Calculated properties

Crystal & Space group & Case & experiment & Theory & Remark & Result \\
\hline
NiAgCu₂ & P3̄m1, trigonal & - & - & MACE-MPA-0 (machine-learned potential) & - & average volume per atom 13.4 Å³/atom \\
Pt₃In₅Ga & I4̄m2, tetragonal & (100) surface, d_slab = 4.5 Å & - & GGA-PBE & - & specific surface energy 0.75 J m⁻² \\
AlTaCSi & R3m, rhombohedral & (112̄0) surface, d_slab = 6.1 Å & - & r²SCAN & - & mean NN distance 2.113 Å; height difference between the highest and lowest nuclei in the film 5.071 Å; shortest interatomic distance 1.966 Å \\
zinc-blende CdO & - & (110) surface, d_slab = 10.6 Å & CdO (Fm-3m): mean surface energy 0.5 J/m² (rough surface enthalpy from heat of dissolution of powder, heat of solution calorimetry) & MACE-MPA-0 (machine-learned potential) & - & specific surface energy 0.71 J m⁻² \\
Ge15Si & P3m1 & neutral Ge vacancy (site 2 of 15), 48-atom cell & - & rev-vdW-DF2 & doubtful: the moment doesn't fit the electron count, so bands are partly filled on this k-mesh & net μ_spin per cell 0.518 μ_B; largest local magnetic moment (spin contribution) 0.049 μ_B \\
GeSiO4 & P21/c & - & - & PBE0+D3(BJ) & - & calculated direct gap E_g,dir 5.372 eV \\
TiRuV2O6 & R3 & - & - & revPBE & - & total magnetic moment per atom 0.40 Bohr magnetons per atom \\
KLaTi₂O₆ & I4̄2m, tetragonal & - & - & r2SCAN+rVV10 & - & average electron effective mass 1.12 m₀ \\
baddeleyite-type TaNO & - & (001) surface, d_slab = 7.6 Å & bulk TaNO (P21/c): band gap 2.5 eV (approximate value) & HSEsol & - & calculated energy gap 2.87 eV \\
ordered LuAlGe₀.₅Si₀.₅ & Imm2, orthorhombic & (100) surface, d_slab = 7.9 Å & - & GGA-PBE & - & work function Φ 3.53 eV \\
AgBiAsI & R3m & - & - & GGA-PBE & - & lattice parameter a 4.215 Å; unit-cell edge length c 22.88 Å \\
ordered Si₀.₅Ge₀.₅ & P2₁/m, monoclinic & substitutional Ga impurity at the Si site (next to 1 Ge and 3 Si), 12.5% Ga doping, in-plane biaxial strain of -1.2%, (001) orientation (pseudocubic {110}) & Si0.5Ge0.5 (alloy, amorphous): optical gap 1.45 eV (film, hydrogenated a-Si,Ge:H, about 50 at.% Ge, glow discharge, Tauc plot) & GGA-PBE & - & calculated widest gap in the density of states around E_F 0.254 eV; calculated E_LUMO − E_HOMO 0.000 eV \\
L12 ZrAl₃ & Pm3̄m, cubic & - & ZrAl3 (D023 tetragonal (tI16), I4/mmm): formation enthalpy -206.4 kJ/mol, or -0.5348 eV/atom (298 K, solution calorimetry in liquid Al) & GGA-PBEsol & - & ΔH_f -0.48 eV per atom \\
TiCrC2 & R-3m & (10-10) surface, 3.4 Å film & - & PET-OMat-S (machine-learned potential) & - & specific surface energy 2.47 J m⁻² \\
rhombohedral LaOF & - & (0001) surface, d_slab = 13.4 Å & - & r²SCAN & - & specific surface energy 0.92 J m⁻² \\
FeCo8Se6S2 & I4/mmm & - & - & GGA-PBEsol & doubtful: the cell and its end members may not have kept one structure & formation energy referenced to the Fm3̄m phases of FeCo₈S₈ and FeCo₈Se₈ 11.16 meV per atom \\